GGA-PBE run on V2Nb8Ge7 in P-31m, trigonal finished: net spin moment = 0.00 μ_B/atom
DFT-LDA run on LaBiAl2O6 in P4/mmm finished: second-order elastic constant C33 = 377.4 GPa, second-order elastic constant C44 = 158.1 GPa
HSE06@PBE run on Tl2As2HfS6 in P-3, trigonal finished: calculated band-gap energy = 2.48 eV
GGA-PBEsol run on beta-iron tetraphosphide in C2/c, monoclinic, -1.5% (001) biaxial strain finished: CBM effective mass = 0.58 mₑ
GGA-PBE run on Al10WNb in P312, trigonal, +0.75% (0001) biaxial strain finished: energy relative to the unstrained structure = 1.339 meV per atom, mean in-plane stress (negative in compression) = 1.721 GPa
r²SCAN run on InAlPAs in R3m, rhombohedral, -0.8% (11-20) biaxial strain finished: CBM effective mass = 0.11 mₑ
HSE run on HfSnSSe3, sheet finished: calculated band-gap energy = 0.50 eV
PBE+U run on Bi2NiCoEu in P4/nmm, tetragonal finished: net spin moment = 1.48 μ_B/atom
GGA-PBEsol run on ZrSiC2 in P3m1, trigonal finished: formation energy from the elements = 0.00 eV atom⁻¹
GGA-PBE run on CuScCr2Se6 in R3 finished: net spin moment = 0.46 μ_B/atom
GGA-PBE run on antifluorite sodium selenide in Fm-3m, cubic, uniaxial [001] strain of +2% finished: lowest zone-centre optic mode frequency (negative when imaginary) = 150.6 cm⁻¹, mean electronic dielectric constant ε∞ = 3.912
GGA-PBEsol run on Zn2ScGe2 in I4/mmm, tetragonal finished: atomic volume = 17.2 A^3/atom
SCAN run on WC-type NbN in P-6m2, +1.5% biaxial strain in the (0001) plane finished: DOS within ~0.2 eV of EF = 0.098 states/eV per atom, energy relative to the unstrained structure = 11.13 meV per atom, mean in-plane stress (negative in compression) = 10.90 GPa
r²SCAN run on AgLiGeS3 in P2_1, monoclinic finished: CBM effective mass = 0.38 mₑ
DFT-LDA run on chalcopyrite silver gallium telluride finished: atomic volume = 29.2 A^3/atom; vs experiment: volume = 29.51 Å³/atom (diffraction)
MACE-MPA-0+D3(BJ) (machine-learned potential) run on SZO in Imma, orthorhombic finished: formation energy from the elements = -3.49 eV atom⁻¹; vs experiment: SrZrO3 (Pnma): formation enthalpy = -1767.3 kJ/mol (298 K)
SevenNet-0 (machine-learned potential) run on fcc cobalt finished: arithmetic mean of the Voigt and Reuss shear moduli = 56.43 GPa, E_Hill = 146.8 GPa, second-order elastic constant C11 = 168.5 GPa, second-order elastic constant C12 = 99.44 GPa, second-order elastic constant C44 = 78.41 GPa; vs experiment: Young's modulus = 199.7 GPa (β (fcc), 298 K), C11 = 225 GPa (298 K), C12 = 160 GPa (298 K), C44 = 92 GPa (298 K); Co (hcp (A3), P63/mmc): shear modulus = 79.92 GPa
GW (G0W0 from PBE) run on HZO in Cmmm, orthorhombic finished: calculated minimum direct band gap = 5.146 eV
GGA-PBE run on bismuth-II finished: smallest separation between any bismuth atom and another atom = 3.203 angstrom
r2SCAN+rVV10 run on WSeTe in R3m, rhombohedral (remark: doubtful: it includes the strain energy of another functional's geometry) finished: formation energy from the elements = -0.29 eV atom⁻¹
revPBE run on TaWC in P3m1, on the lattice of HfWC finished: DOS within ~0.2 eV of EF = 0.362 states/eV per atom, average electron speed at the Fermi level = 6.542 10⁵ m/s
PBE+rVV10L run on fluorite-type silica in Fm-3m, cubic (remark: doubtful: it includes the strain energy of another functional's geometry) finished: formation energy from the elements = -1.65 eV atom⁻¹; vs experiment: SiO2 (phase not stated): formation enthalpy = -909 kJ/mol (from combustion enthalpy of the element)
GFN1-xTB (tight binding) run on Ga5AlN6 in Cm, monoclinic finished: arithmetic mean of the Voigt and Reuss shear moduli = 52.12 GPa, E_Hill = 132.7 GPa, polycrystalline Poisson's ratio ν (Hill average) = 0.273, estimated Vickers hardness (empirical correlation) = 7.870 GPa, longitudinal sound speed in the polycrystalline material = 5.809 km s⁻¹, aggregate shear-wave velocity VS = 3.245 km s⁻¹
DFT-LDA run on Ge2SeTe in Cm, monoclinic finished: calculated minimum direct band gap = 0.585 eV
DFT-LDA run on TiZrSr2O6 in Amm2, orthorhombic, Amm2 symmetry before relaxation (remark: doubtful) finished: hole effective mass (harmonic mean over directions) = 1.394 mₑ
GGA-PBEsol run on Mg2Zn3S5 in R3m, +3% biaxial strain in the (0001) plane, other dimensions held finished: ⟨dNN⟩ = 2.385 angstrom, shortest bond length from Mg to its first coordination sphere = 2.444 angstrom, distance from Mg to its farthest first-shell neighbor = 2.485 angstrom
GGA-PBE run on α-Ti in P63/mmc, -0.5% biaxial strain in the (0001) plane finished: lowest zone-centre optic mode frequency (negative when imaginary) = 130.3 cm⁻¹
PET-OMat-S (machine-learned potential) run on Pb2MnHgO4 in P4/mmm, at 2.5 GPa finished: atomic volume = 17.0 A^3/atom
GGA-PBE run on Ni2EuAs2 in I4/mmm, tetragonal, -1.6% (001) biaxial strain finished: out-of-plane strain ε⊥ for the (001) orientation = 1.903 %
GGA-PBEsol run on wurtzite gallium arsenide finished: B0 = 70 GPa; vs experiment: GaAs (cubic, F-43m): bulk modulus = 75 GPa
TPSS run on molybdenum diselenide, sheet finished: lowest zone-centre optic mode frequency (negative when imaginary) = 165.1 cm⁻¹
rSCAN run on InSbSeTe2, sheet finished: calculated minimum direct band gap = 0.247 eV